Calculated properties

We ran DFT-HSE06 on SrNdGaO4 (Pna21, orthorhombic) (remark: 4f levels left out) and found that its calculated E_gap is 5.44 eV.
We ran DFT-r2SCAN on KW5ReAsTe7 (Pm, monoclinic) and found that its calculated E_gap is 0.00 eV.
When orthorhombic barium orthotitanate (Pnma, orthorhombic) is calculated with DFT-HSE06, the calculated E_gap is 5.74 eV.
We ran DFT-HSE06 on KErTe2 (R-3m, rhombohedral) (remark: 4f levels left out) and found that its calculated E_gap is 1.95 eV.
When Bi4O7 (P-1, triclinic) is calculated with DFT-HSE06, the calculated E_gap is 2.18 eV. Measurements on it find a band gap of 1.89 eV (optical gap quoted from earlier work).
We ran DFT-HSE06 on Sr3TaF11 (Fmmm, orthorhombic) and found that its calculated E_gap is 6.93 eV.
When Rb2SnTe4 (P-1, triclinic) is calculated with DFT-HSE06, the calculated E_gap is 1.50 eV.
When SnGeF8 (C2/m) is calculated with DFT-HSE06, the calculated E_gap is 6.44 eV.
When CsRbBa2Zr2Nb2O12 (P-4m2, tetragonal) is calculated with DFT-HSE06, the calculated E_gap is 3.66 eV.
We ran DFT-HSE06 on Li53N18H (P3m1, trigonal) and found that its calculated E_gap is 2.40 eV.
When chalcopyrite zinc silicon arsenide is calculated with DFT-HSE06, the calculated E_gap is 1.77 eV. In the lab, it shows a band gap of 1.7 eV (chalcopyrite, 298 K).
When LiMg15Al2Te18 (P-1, triclinic) is calculated with DFT-HSE06, the calculated E_gap is 2.87 eV.
When Cs2Ca2(SO4)3 (P213, cubic) is calculated with DFT-HSE06, the calculated E_gap is 7.60 eV.
When Ni6In2C (Fm-3m, cubic) is calculated with DFT-r2SCAN, the calculated E_gap is 0.00 eV.
We ran G0W0 with spin-orbit coupling on Zr3TeO8 (P21/c, monoclinic) and found that its calculated E_gap is 4.63 eV.
When Sm3IrIn5 (P321) is calculated with DFT-r2SCAN (remark: 4f levels left out), the calculated E_gap is 0.00 eV.
When Ba18Bi11O44(PO4) (P1, triclinic) is calculated with DFT-HSE06, the calculated E_gap is 2.54 eV.
When VFeRuAl (P4/nmm, tetragonal) is calculated with DFT-HSE06, the calculated E_gap is 0.00 eV.
When SrLa2Al3O9 (P-3m1) is calculated with DFT-r2SCAN, the calculated E_gap is 0.00 eV.
When ZnBeS2 (I-42d) is calculated with DFT-HSE06, the calculated E_gap is 4.14 eV.
We ran r2SCAN+rVV10 on Ba6WH6O6 (R-3, rhombohedral) and found that its calculated E_gap is 2.37 eV.
When Y3BO6 (Cmc21) is calculated with DFT-HSE06, the calculated E_gap is 6.09 eV.
We ran r2SCAN+rVV10 on AlNbSe2I5 (C2/m) and found that its calculated E_gap is 1.29 eV.
We ran DFT-HSE06 on GaAs2O6 (P63, hexagonal) and found that its calculated E_gap is 4.21 eV.